1. rutile-type silicon(IV) oxide: PBEsol (remark: without LO-TO splitting) highest optical phonon frequency at Γ 926 cm⁻¹; vs experiment: highest zone-centre phonon 967 cm⁻¹ (rutile (stishovite), Raman scattering)